{"compound": "LaMoN₃", "space_group": "P2₁/m", "system": "+2% biaxial strain in the (001) plane", "method": "PBEsol0", "calculated band gap [eV]": 3.09}
{"compound": "HfZrTaS6", "system": "sheet", "method": "DFT (r2SCAN)", "lattice constant a [Å]": 3.556, "lattice constant b [Å]": 18.55, "mean distance to the nearest neighbour [Å]": 2.500, "height between the outermost atoms [Å]": 2.969, "shortest distance from Zr to its first shell of neighbours [Å]": 2.550, "longest distance from Zr to its first shell of neighbours [Å]": 2.580}
{"compound": "ilmenite NiTiO3", "space_group": "R-3", "method": "vdW-DF2", "largest spin moment on one atom [μB]": 1.533, "measured": "ordered moment = 2.2 μB (trigonal, for Ni, 4.2 K)"}
{"compound": "Pd₂Sn₃", "space_group": "P6₃/mmc", "system": "-3% biaxial strain in the (10-10) plane", "method": "DFT-PBEsol", "volume [Å³ per atom]": 20.7}
{"compound": "Sr₄Bi₃SbO₁₄", "space_group": "C2/m", "method": "DFT-PBEsol", "hole mass (harmonic mean over directions) [m_e]": 1.971}
{"compound": "Pb₃SSe₂", "space_group": "P3̄m1", "system": "+0.75% biaxial strain in the (0001) plane", "method": "PET-MAD-S 1.6 (machine-learned potential)", "lowest optical phonon at the zone centre (negative if imaginary) [cm⁻¹]": 38.79}
{"compound": "BiAsTe₃", "space_group": "C2/m", "method": "HSE06+D3(BJ)", "formation energy [eV per atom]": -0.09}
{"compound": "rhombohedral As₂Te₃", "system": "+0.75% biaxial strain in the (0001) plane", "method": "r2SCAN+D3(BJ)", "volume [Å³ per atom]": 28.1, "measured": "unstrained As2Te3 (C2/m): volume = 28.45 Å³/atom (diffraction)"}
{"compound": "YVNO", "space_group": "P4/mmm", "method": "DFT (r2SCAN)", "magnetic moment [μB per atom]": 0.00}
{"compound": "Ba₃SnF₂", "space_group": "Cmcm", "system": "at 1 GPa", "method": "DFT (r2SCAN)", "median energy of the optical transitions [eV]": 2.277}
{"compound": "A15 Cr₃Si", "system": "+2% biaxial strain in the (001) plane", "method": "r2SCAN-L", "volume [Å³ per atom]": 11.5, "measured": "unstrained Cr3Si (Pm-3n): volume = 11.81 Å³/atom (diffraction)"}
{"compound": "C10Br8N2", "space_group": "P21/c", "method": "HSE06+D3(BJ)", "calculated smallest direct gap [eV]": 3.452, "hole mass (harmonic mean over directions) [m_e]": 3.484}